DFT results

HSE06 hybrid DFT gives Ba2La4SO7 in R3m (+1.5% biaxial strain in the (0001) plane) an a of 7.661 Å, a cell parameter along the c axis of 18.11 Å, a theoretical density of 5.272 g/cc, an average nearest-neighbor distance of 2.485 Å, a d_min(La–first shell) of 2.422 Å and a first-shell La bond distance (max.) of 2.570 Å.

GGA-PBEsol predicts that AgAl2Co2 in Cm has an a of 4.711 Å, a unit-cell parameter b of 2.724 Å, a cell parameter along the c axis of 10.32 Å, a theoretical density of 7.096 g/cc, an average nearest-neighbor distance of 2.500 Å and an average distance from Ag to its 12 nearest neighbors of 2.743 Å.

r2SCAN meta-GGA gives AlNaS2 in P-3m1 an a of 3.537 Å, a cell parameter along the c axis of 6.589 Å, a theoretical density of 2.654 g/cc and an average nearest-neighbor distance of 2.535 Å.

r2SCAN meta-GGA gives CaAuF5 in P-1 (+1% biaxial strain in the (001) plane) an a of 4.333 Å, a cell parameter along the c axis of 5.926 Å, a theoretical density of 4.587 g/cc, an average nearest-neighbor distance of 1.996 Å, a d_min(F–first shell) of 1.924 Å and a first-shell F bond distance (max.) of 2.166 Å.

Measurements on RuAl (Pm-3m) find a = 2.992 Å (quoted from Fleischer et al.) and a density of 7.95 g/cm³ (B2). r2SCAN meta-GGA gives B2 RuAl in Pm-3m an a of 2.982 Å, a theoretical density of 8.017 g/cc, an average nearest-neighbor distance of 2.583 Å, a d_min(Al–first shell) of 2.583 Å and a first-shell Al bond distance (max.) of 2.583 Å.

Measurements on CrNNb (P4/nmm) find a = 3.029, c = 7.36 Å (powder X-ray diffraction). r2SCAN meta-GGA gives CrNNb in P4/nmm an a of 3.009 Å, a cell parameter along the c axis of 7.356 Å, a theoretical density of 7.923 g/cc and an average nearest-neighbor distance of 2.074 Å.

r2SCAN meta-GGA predicts that Hg4Se2Te3Zn in I-4m2 has an a of 4.471 Å, a cell parameter along the c axis of 31.67 Å, a theoretical density of 7.389 g/cc and an average nearest-neighbor distance of 2.702 Å.

HSE06 hybrid DFT gives IrPTe in P213 an a of 6.027 Å, a theoretical density of 10.64 g/cc, an average nearest-neighbor distance of 2.437 Å and an average distance from Te to its 4 nearest neighbors of 2.589 Å.

HSE06 hybrid DFT gives Cs3Na3As2 in R-3m an a of 6.754 Å, a cell parameter along the c axis of 24.93 Å, a theoretical density of 3.124 g/cc, an average nearest-neighbor distance of 3.199 Å and an average distance from Cs to its 13 nearest neighbors of 4.194 Å.

GGA-PBEsol predicts that NbSe4Zr in I-4m2 (under uniaxial strain of -0.5% in the [001] direction) has an a of 5.178 Å, a cell parameter along the c axis of 10.10 Å, a theoretical density of 6.135 g/cc, an average nearest-neighbor distance of 2.592 Å, a d_min(Nb–first shell) of 2.593 Å and a first-shell Nb bond distance (max.) of 2.612 Å.

HSE06 hybrid DFT predicts that Ga6AlAsSb6 in Imm2 (+0.5% uniaxial strain along [100]) has an a of 4.317 Å, a unit-cell parameter b of 30.09 Å, a cell parameter along the c axis of 6.059 Å, a theoretical density of 5.278 g/cc, an average nearest-neighbor distance of 2.606 Å and a d_min(Al–first shell) of 2.542 Å.

HSE06+D3 predicts that LaHBrI in R3m has an a of 4.152 Å, a cell parameter along the c axis of 22.73 Å, a theoretical density of 5.088 g/cc, an average nearest-neighbor distance of 2.770 Å, a d_min(La–first shell) of 2.398 Å and a first-shell La bond distance (max.) of 2.398 Å.

r2SCAN meta-GGA predicts that N3WY in R3c (under uniaxial strain of -3% in the [11-20] direction) has an a of 5.582 Å, a cell parameter along the c axis of 13.90 Å, a theoretical density of 8.584 g/cc, an average nearest-neighbor distance of 1.953 Å, a d_min(W–first shell) of 1.830 Å and a first-shell W bond distance (max.) of 1.905 Å.

GGA-PBEsol predicts that Ag2AuSn in C2/m has an a of 5.831 Å, a unit-cell parameter b of 5.834 Å, a cell parameter along the c axis of 4.291 Å, a theoretical density of 12.09 g/cc, an average nearest-neighbor distance of 2.916 Å and an average distance from Au to its 12 nearest neighbors of 2.956 Å.

r2SCAN meta-GGA predicts that HgGaAlS3Se in P1 (-2% biaxial strain in the (010) plane) has an a of 5.509 Å, a unit-cell parameter b of 5.770 Å, a cell parameter along the c axis of 6.348 Å, a theoretical density of 4.855 g/cc, an average nearest-neighbor distance of 2.320 Å and a d_min(Hg–first shell) of 2.554 Å.

r2SCAN meta-GGA predicts that BaCd2Cs2Se4 in C2/m (under uniaxial strain of +1.2% in the [100] direction) has an a of 17.65 Å, a unit-cell parameter b of 4.527 Å, a cell parameter along the c axis of 8.704 Å, a theoretical density of 4.824 g/cc, an average nearest-neighbor distance of 2.948 Å and a d_min(Ba–first shell) of 3.245 Å.

r2SCAN meta-GGA gives Si2SnSr2 in P2/m an a of 3.908 Å, a unit-cell parameter b of 4.687 Å, a cell parameter along the c axis of 7.644 Å, a theoretical density of 4.294 g/cc, an average nearest-neighbor distance of 2.855 Å and an average distance from Si to its 2 nearest neighbors of 2.383 Å.

r2SCAN meta-GGA gives Al5As6In in R3 an a of 7.018 Å, a cell parameter along the c axis of 20.00 Å, a theoretical density of 4.084 g/cc and an average nearest-neighbor distance of 2.468 Å.

Measurements on WS2 (3R, R3m) at ambient pressure find a = 3.162, c = 18.5 Å and a density of 7.73 g/cm³. r2SCAN+D3(BJ) gives 3R-WS2 in R3m (at 1.5 GPa) an a of 3.160 Å, a cell parameter along the c axis of 18.15 Å, a theoretical density of 7.872 g/cc, an average nearest-neighbor distance of 2.400 Å, a d_min(S–first shell) of 2.400 Å and a first-shell S bond distance (max.) of 2.401 Å.

In experiments on MgSiN2 (Pna21) at ambient pressure, the density is 3140 kg/m³ (ceramic, 300 K). r2SCAN meta-GGA predicts that chalcopyrite magnesium silicon nitride (pressurized to 10 GPa) has an a of 4.540 Å, a cell parameter along the c axis of 7.793 Å, a theoretical density of 3.325 g/cc, an average nearest-neighbor distance of 1.809 Å, a d_min(N–first shell) of 1.729 Å and a first-shell N bond distance (max.) of 1.729 Å.

When HfSi (Pnma) is measured, a = 6.889, b = 3.772, c = 5.223 Å (diffraction, on the paper's own axes) and the density is 10.28 g/cm³ (X-ray). r2SCAN meta-GGA gives FeB-type HfSi in Pnma an a of 6.860 Å, a unit-cell parameter b of 3.771 Å, a cell parameter along the c axis of 5.222 Å, a theoretical density of 10.16 g/cc, an average nearest-neighbor distance of 2.576 Å and a smallest separation between any hafnium atom and another atom of 2.700 Å.

r2SCAN+D3(BJ) predicts that GeInS3 in P-31m has an a of 6.294 Å, a cell parameter along the c axis of 6.547 Å, a theoretical density of 4.193 g/cc and an average nearest-neighbor distance of 2.312 Å.

r2SCAN meta-GGA predicts that AlCsSSe in Ama2 (under uniaxial strain of -0.5% in the [001] direction) has an a of 5.953 Å, a unit-cell parameter b of 12.82 Å, a cell parameter along the c axis of 7.635 Å, a theoretical density of 3.088 g/cc, an average nearest-neighbor distance of 2.629 Å and a d_min(Cs–first shell) of 3.612 Å.

GGA-PBEsol gives Ac4SSe3Te2 in Cm (under uniaxial strain of -0.5% in the [010] direction) an a of 18.03 Å, a unit-cell parameter b of 4.941 Å, a cell parameter along the c axis of 8.636 Å, a theoretical density of 7.036 g/cc, an average nearest-neighbor distance of 3.069 Å and a d_min(S–first shell) of 2.934 Å.